Calculated properties

At the GGA-PBE level, GaIn2AlO6 [R3] (on the lattice of ScIn2GaO6) shows a calculated band gap of 1.36 eV.

According to optB86b-vdW, Ti5C2N3 [I4/mmm] (+1% biaxial strain in the (110) plane) has a calculated band gap of 0.00 eV.

According to rSCAN, AlCuRu [F-43m] has a calculated band gap of 0.00 eV.

According to GGA-PBE, WMoO6 [Imma] (remark: doubtful: the gap is so narrow that the bands may be crossed or inverted) has a calculated band gap of 0.14 eV.

Experiment gives unstrained SrTiO3 (Pm-3m) a band gap of 3.2 eV (bulk). According to GGA-PBEsol, SrTiO3 [Amm2] (+0.8% uniaxial strain along [100]) (remark: doubtful: the cell may not be fully relaxed) has a calculated band gap of 1.84 eV.

At the PBE0@PBE level, WMoS3Te [P3m1] (-1.5% biaxial strain in the (0001) plane) shows a calculated band gap of 1.60 eV.

In experiments on GeO2 (P42/mnm), the band gap is 4.6 eV (rutile, single crystal, spectroscopic ellipsometry). At the HSE06@PBE level, argutite (GeO2) (started as Pnnm) shows a calculated band gap of 3.42 eV.

At the revTPSS level, NiCo2Fe [P4/mmm] (+0.5% biaxial strain in the (100) plane) shows a calculated band gap of 0.00 eV.

At the HSE06@PBE level, Ga2SeS [P-6m2] shows a calculated band gap of 1.88 eV.

At the r2SCAN meta-GGA level, LiSbSe2 [Cm] (-3% biaxial strain in the (001) plane) shows a calculated band gap of 0.00 eV.

At the LAK level, AlGaSb2 [P3m1] shows a calculated band gap of 0.87 eV.

Experimentally, SnO2 (P42/mnm) has a band gap of 3.7 eV (n-type). At the HSE06 hybrid DFT level, rutile SnO2 [P4_2/mnm] shows a calculated band gap of 2.27 eV.